Simulation summary

crystal  space group  case  experiment  method  remark  result
face-centered cubic platinum  -  ε_[001] = -2.4%, uniaxial  unstrained Pt (Fm-3m): volume = 15.08 Å³/atom (diffraction)  GFN1-xTB (tight binding)  -  V/N 17.3 Å³/atom
Fe7Si  I4/mmm  -  -  hybrid DFT (HSE06)  doubtful: it includes the strain energy of another functional's geometry  enthalpy of formation -0.01 eV/atom
SrScS2 (strontium scandium sulfide)  R-3m  -  -  HSE12s  without LO-TO splitting  ω_max(Γ) 300 cm⁻¹
NiBeZn2S4 (nickel beryllium zinc sulfide)  I-42m  -  -  DFT (PBEsol)  -  reflectance R at λ = 589 nm 25.08 %; index of refraction n for 589 nm light 2.735; extinction coefficient at 589 nm 0.807; index of refraction n for 193 nm light 2.655; extinction coefficient at 193 nm 1.946